First-principles data

Task: estimate the PBE+D3(BJ) result for orthorhombic silicon disulfide (+1.6% biaxial strain in the (001) plane).
Answer: volume per atom 24.6 A^3/atom
Measurements on unstrained SiS2 (Ibam) find a volume of 24.96 Å³/atom (diffraction).

Task: estimate the PBE+D3(BJ) result for In2SeS (space group R3m) (+0.75% biaxial strain in the (0001) plane).
Answer: strain component in the direction normal to (0001) -0.631 %

Task: estimate the PBEsol result for tetragonal O5TaV (space group No. 107).
Answer: volume per atom 17.0 A^3/atom
In experiments on O5TaV (Pnma), the volume is 16.19 Å³/atom (diffraction).

Task: estimate the WC result for cubic perovskite cesium magnesium fluoride.
Answer: conduction-band effective mass 0.43 m_0

Q: What does PBE give for rhombohedral octalithium plumbate (space group No. 148) (+6.75% shear strain between [1-100] and [0001])?
A: The conduction-band effective mass is 0.65 m_0.

Task: estimate the r2SCAN result for TiZrO4 (space group P21/m) (remark: doubtful: it includes the strain energy of another functional's geometry).
Answer: formation energy per atom -3.52 eV per atom
In experiments on TiZrO4 (alloy, Pbcn), the formation enthalpy is -2024 kJ/mol (298 K, oxide-melt solution calorimetry).

Task: estimate the PBEsol result for tetragonal GeMoSi (space group No. 107).
Answer: electronic density of states near the Fermi level (within about 0.2 eV) 0.140 states/eV per atom

Task: estimate the r²SCAN+D3(BJ) result for hexagonal NbS4W (space group No. 187).
Answer: electronic density of states near the Fermi level (within about 0.2 eV) 0.444 states/eV per atom